At the DFT (r2SCAN) level, Hf on the Au site (Hf_Au) (next to 10 Au and 2 Sn) in zeta′-Au5Sn (1 of 20 replaced) shows a lattice constant a of 5.167 Å, a lattice constant c of 14.39 Å, a mean distance from the doped site to its 12 nearest neighbours of 2.950 Å and a change in volume per atom of 1.000 %.
According to DFT (r2SCAN), Ca3MgIn4 (P4/mmm) has a lattice constant a of 3.757 Å, a lattice constant c of 15.18 Å, a density of 4.678 g/cm³, a mean distance to the nearest neighbour of 3.223 Å and a shortest distance between two atoms of 3.097 Å.
At the DFT (r2SCAN) level, tetragonal CaRhNiSi2 (I-4m2, #119) shows a lattice constant a of 3.985 Å and a lattice constant c of 9.977 Å.
According to DFT (r2SCAN), Al on the Ge site (Al_Ge) in trigonal Ba3NiGe2O8 (P-3m1, #164) (1 of 4 replaced) has a lattice constant a of 5.681 Å, a lattice constant c of 7.364 Å, a mean distance from the doped site to its 4 nearest neighbours of 1.764 Å and a change in volume per atom of -0.865 %.
In experiments on Sr2CeIrO6 (P21/c), a = 5.834, b = 5.844 Å (powder, 295 K, X-ray Rietveld, on the paper's own axes). At the DFT (PBEsol) level, monoclinic Sr2CeIrO6 (P21/c, #14) shows a lattice constant a of 5.789 Å, a lattice constant b of 5.843 Å, a lattice constant c of 9.991 Å, a density of 7.223 g/cm³, a mean distance to the nearest neighbour of 2.123 Å and a β of the conventional cell of 124.8 °.
At the DFT (r2SCAN) level, monoclinic Sr2Au3Ag (Cm, #8) shows a lattice constant a of 11.15 Å, a lattice constant b of 4.761 Å, a lattice constant c of 7.591 Å, a density of 9.742 g/cm³, a mean distance to the nearest neighbour of 2.937 Å and a β of the conventional cell of 132.3 °.
According to r2SCAN+D3(BJ), Zn on the Ga site (Zn_Ga) (next to 1 Ga and 3 Se) in rhombohedral InGa3Te2Se2 (R3m, #160) (1 of 12 replaced) has a lattice constant a of 3.991 Å, a lattice constant c of 49.10 Å, a mean distance from the doped site to its 4 nearest neighbours of 2.486 Å and a change in volume per atom of -1.190 %.
At the DFT (r2SCAN) level, Hf on the Ta site (Hf_Ta) (next to 5 Pd and 9 Ta) in tetragonal Ta5Pd2 (I4/mmm, #139) (1 of 25 replaced) shows a lattice constant a of 3.290 Å, a lattice constant c of 22.21 Å, a mean distance from the doped site to its 14 nearest neighbours of 3.022 Å and a change in volume per atom of 0.512 %.
According to DFT (r2SCAN), Ni on the Rh site (Ni_Rh) in cubic RhBiS (P213, #198) (dopant: Ni, 25%) has a lattice constant a of 6.160 Å, a mean distance from the doped site to its 6 nearest neighbours of 2.527 Å and a change in volume per atom of -1.220 %.
According to DFT (r2SCAN), Nb on the Mo site (Nb_Mo) in monoclinic Sn2Mo2S7Te (Cm, #8) (1 of 6 replaced) has a lattice constant a of 12.96 Å, a lattice constant b of 6.991 Å, a lattice constant c of 7.541 Å, a mean distance from the doped site to its 7 nearest neighbours of 2.648 Å and a change in volume per atom of 0.877 %.
At the DFT (r2SCAN) level, rhombohedral CaAl2As2 (R-3m, #166) shows a lattice constant a of 3.977 Å and a lattice constant c of 25.49 Å.
At the DFT (r2SCAN) level, Pb on the Ga site (Pb_Ga) (site 3 of 5) in monoclinic Ga5AlP4As2 (Pm, #6) (dopant: Pb, 10%) shows a lattice constant a of 6.813 Å, a lattice constant b of 3.967 Å, a lattice constant c of 9.699 Å, a mean distance from the doped site to its 4 nearest neighbours of 2.675 Å and a change in volume per atom of 3.572 %.
At the DFT (r2SCAN) level, orthorhombic Hg3ZnS2Se2 (Cmm2, #35) shows a lattice constant a of 8.331 Å, a lattice constant b of 8.414 Å and a lattice constant c of 5.914 Å.
At the DFT (r2SCAN) level, rhombohedral Mg2YCu2Ge2 (R-3m, #166) shows a lattice constant a of 4.217 Å and a lattice constant c of 24.28 Å.
In the lab, DySBr (Pmmn) shows a density of 5.24 g/cm³ (FeOCl type, X-ray density). According to rVV10, orthorhombic DySBr (Pmmn, #59) has a lattice constant a of 4.100 Å, a lattice constant b of 5.420 Å, a lattice constant c of 7.896 Å, a density of 5.195 g/cm³, a mean distance to the nearest neighbour of 2.777 Å and a mean spacing of the layers of 7.896 Å.
According to hybrid DFT (HSE06), monoclinic Ga4AlP3Sb2 (Cm, #8) has a lattice constant a of 13.45 Å, a lattice constant b of 4.054 Å, a lattice constant c of 9.907 Å, a density of 4.540 g/cm³, a mean distance to the nearest neighbour of 2.421 Å and a β of the conventional cell of 119.6 °.
According to DFT (r2SCAN), Fe on the Cr site (Fe_Cr) in monoclinic TaCrGa (C2/m, #12) (1 of 12 replaced) (remark: doubtful) has a lattice constant a of 8.680 Å, a lattice constant b of 5.068 Å, a lattice constant c of 4.931 Å and a change in volume per atom of 3.554 %.
According to DFT (PBEsol), Er on the Sr site (Er_Sr) in cubic SrTiO3 (Pm-3m, #221) (1 of 8 replaced) has a lattice constant a of 3.885 Å.
According to DFT (PBEsol), Fe on the Co site (Fe_Co) in tetragonal MnCoNi2 (P4/mmm, #123) (dopant: Fe, 12.5%) has a lattice constant a of 3.459 Å, a lattice constant c of 3.549 Å, a mean distance from the doped site to its 12 nearest neighbours of 2.477 Å and a change in volume per atom of 0.385 %.
In the lab, CuInSe2 (I-42d) shows a = 5.782, c = 11.62 Å (tetragonal) and a density of 5.65 g/cm³ (298 K). According to DFT (r2SCAN), α-CuInSe2 has a lattice constant a of 5.803 Å, a lattice constant c of 11.67 Å, a density of 5.683 g/cm³, a mean distance to the nearest neighbour of 2.472 Å and a mean distance from Se to its 4 nearest neighbours of 2.521 Å.
At the DFT (r2SCAN) level, Ni2CuIn (I4/mmm) shows a lattice constant a of 3.877 Å, a lattice constant c of 6.894 Å, a density of 9.479 g/cm³, a mean distance to the nearest neighbour of 2.594 Å and a shortest distance between two atoms of 2.594 Å.
According to DFT (r2SCAN), tetragonal Sc4Rh3Cu (P4/mmm, #123) has a lattice constant a of 3.182 Å and a lattice constant c of 13.19 Å.
At the DFT (r2SCAN) level, Ru on the Co site (Ru_Co) in tetragonal CoPtNi2Al2 (P4mm, #99) (1 of 4 replaced) shows a lattice constant a of 2.804 Å, a lattice constant c of 9.405 Å and a change in volume per atom of 1.169 %.
In the lab, Cu2CdSnTe4 (I-42m) shows a = 6.198, c = 12.256 Å (tetragonal). At the DFT (r2SCAN) level, stannite Cu2CdSnTe4 (remark: doubtful: the k-mesh, or the interpolation on it, may be too coarse) shows a lattice constant a of 6.284 Å and a lattice constant c of 12.28 Å.
At the hybrid DFT (HSE06) level, Pd substituting for Si in β-cristobalite SiO2 (I-42d) (1 in 16) shows a lattice constant a of 5.074 Å, a lattice constant c of 7.128 Å, a mean distance from the doped site to its 4 nearest neighbours of 1.898 Å and a change in volume per atom of -0.467 %.
At the DFT (r2SCAN) level, H on the O site (H_O) in tetragonal La3SnO2 (I4/mmm, #139) (1 of 10 replaced) shows a lattice constant a of 4.842 Å, a lattice constant c of 12.15 Å, a mean distance from the doped site to its 5 nearest neighbours of 2.519 Å and a change in volume per atom of -0.083 %.
According to DFT (r2SCAN), Co on the Ir site (Co_Ir) in A15 V3Ir (Pm-3n, #223) (1 of 8 replaced) has a lattice constant a of 4.741 Å, a mean distance from the doped site to its 12 nearest neighbours of 2.619 Å and a change in volume per atom of -0.965 %.
According to DFT (r2SCAN), S on the As site (S_As) in chalcopyrite CdSnAs2 (1 of 20 replaced) has a lattice constant a of 6.143 Å, a lattice constant c of 12.06 Å, a mean distance from the doped site to its 4 nearest neighbours of 2.664 Å and a change in volume per atom of 0.128 %.
According to DFT (r2SCAN), Pt on the Ir site (Pt_Ir) in tetragonal IrRh2Zn (I4/mmm, #139) (1 of 8 replaced) has a lattice constant a of 3.822 Å, a lattice constant c of 7.554 Å, a mean distance from the doped site to its 12 nearest neighbours of 2.703 Å and a change in volume per atom of 0.233 %.
According to DFT (r2SCAN), Ge on the Ga site (Ge_Ga) in tetragonal TaRuRhGa (I-4m2, #119) (1 of 8 replaced) has a lattice constant a of 4.129 Å, a lattice constant c of 6.888 Å, a mean distance from the doped site to its 12 nearest neighbours of 2.765 Å and a change in volume per atom of 0.036 %.
At the DFT (r2SCAN) level, cubic ordered Ta0.5Nb0.5W (F-43m, #216) shows a lattice constant a of 6.447 Å.
At the DFT (r2SCAN) level, WTi2C2Si (P3m1) shows a lattice constant a of 3.059 Å and a lattice constant c of 17.68 Å.